{"compound": "wurtzite CdTe", "system": "(10-10) slab, 7.9 Å thick", "method": "LDA", "ionization energy [eV]": 5.49, "lab value": "CdTe (F-43m): ionisation energy 5.8 eV"}
{"compound": "fluorite-type CoSi2", "space_group": "Fm-3m, cubic", "system": "neutral Si vacancy defect, 24-atom supercell", "method": "PBEsol", "density of states N(E) averaged over approximately E_F ± 0.4 eV [states/eV per atom]": 0.437}
{"compound": "LaAu2Sn", "space_group": "Fm-3m, cubic", "system": "(110) slab, 7.7 Å thick", "method": "PBE", "surface energy γ [J m-2]": 0.71}
{"compound": "B31 NiSi", "system": "(001) slab, 13.8 Å thick", "method": "revPBE", "work function φ [eV]": 4.32, "lab value": "NiSi (Pnma): work function 4.82 eV"}
{"compound": "3R-WS2", "system": "2D slab, 1-layer", "method": "PBE+D3(BJ)", "conduction band minimum below the vacuum level [eV]": 3.76}
{"compound": "WC-type NbN", "space_group": "P-6m2", "system": "Cl substituting for N, 1 in 18", "method": "rVV10", "density of states N(E) averaged over approximately E_F ± 0.4 eV [states/eV per atom]": 0.139}
{"compound": "ScInN2", "space_group": "R-3m, rhombohedral", "system": "neutral N vacancy defect, +1.6% biaxial strain in the (0001) plane (cubic {111}), 28-atom supercell", "method": "PBEsol", "mean radial shift ⟨Δr⟩ of the defect's first neighbours (negative if inward) [Å]": 0.024, "maximum host-atom displacement [Å]": 0.135}
{"compound": "AuBe5-type ZrNi5", "system": "Y-on-Zr substitution, 1 in every 4 substituted", "method": "PBE", "unit-cell parameter a [Å]": 6.741, "⟨d_NN⟩ (dopant site, 16-fold coordination) [Å]": 2.875, "relative change in volume per atom [%]": 1.688}
{"compound": "Mo2S3Se", "space_group": "C2/m, monoclinic", "system": "2D slab, N = 2 layers", "method": "PBE+D3(BJ)", "ionization energy [eV]": 4.95}
{"compound": "HfO2", "system": "(010) film, about 8 Å thick, with Ti for the outermost Hf", "method": "PBE", "conduction band minimum below the vacuum level [eV]": 2.56}
{"compound": "rock salt LuBi", "system": "(001) slab, 9.2 Å thick", "method": "r2SCAN", "surface energy γ [J m-2]": 0.56}
{"compound": "Au", "system": "(111) film, about 7 Å thick, with Pt for the outermost Au", "method": "MS2", "density of states N(E) averaged over approximately E_F ± 0.2 eV [states/eV per atom]": 1.448}
{"compound": "InS", "space_group": "C2/m, monoclinic", "system": "2D slab, N = 3 layers", "method": "PBE+D3(BJ)", "average nearest-neighbor distance [Å]": 2.554, "separation of the outermost nuclei along the surface normal [Å]": 11.53, "average layer spacing d_avg [Å]": 4.258}
{"compound": "Ge2N2O", "space_group": "Cmc21", "method": "PBEsol", "formation energy per atom [eV/atom]": -0.65}
{"compound": "SnGeO4", "space_group": "P21/c, monoclinic", "system": "(001) slab, 4.9 Å thick", "method": "RPBE", "ionization energy [eV]": 7.07}
{"compound": "AgTePS", "space_group": "Cc, monoclinic", "method": "PET-OMAD-S (machine-learned potential)", "isotropic shear modulus μ (Hill approximation) [GPa]": 11.53, "polycrystalline Young's modulus (Hill) [GPa]": 29.73}
{"compound": "covellite CuS", "system": "neutral S vacancy defect (4-fold site), 36-atom cell, S-rich growth conditions", "method": "PBE+D4", "remark": "doubtful: it includes the strain energy of another functional's geometry", "formation enthalpy [eV]": 2.23}
{"compound": "Ag3AsS4", "space_group": "P-43m, cubic", "system": "neutral interstitial Ag, 32-atom supercell, referenced to the pure elements", "method": "PET-OMAD-S (machine-learned potential)", "formation enthalpy [eV]": 0.78}
{"compound": "4H-NbSe2", "system": "2D slab, N = 5 layers", "method": "PBE+D3(BJ)", "density of states N(E) averaged over approximately E_F ± 0.2 eV [states/eV per atom]": 0.867}
{"compound": "SnPb3O4", "space_group": "I4mm", "system": "sheet, 2 layers", "method": "rev-vdW-DF2", "average electron effective mass [m_e]": 0.51}
{"compound": "In2GaAs3", "space_group": "Imm2", "system": "(100) surface, 6.4 Å film", "method": "PBE", "conduction band minimum below the vacuum level [eV]": 4.43}
{"compound": "beta-Nb2N", "space_group": "P-31m, trigonal", "system": "neutral N vacancy defect (site 1 of 2), 27-atom cell, N-rich growth conditions", "method": "MACE-MPA-0 (machine-learned potential)", "formation enthalpy [eV]": 3.01}
{"compound": "Na3SbS4", "space_group": "I-43m", "system": "(001) surface, 14.2 Å film", "method": "r2SCAN", "theoretical band-gap energy [eV]": 2.56}
{"compound": "TiO2-II", "space_group": "Pbcn", "system": "(001) surface, 7.3 Å film", "method": "LDA", "ionization energy [eV]": 6.98, "lab value": "TiO2 (P42/mnm): ionisation energy 7.36 eV (single crystal, (001) face, photoelectron spectroscopy)"}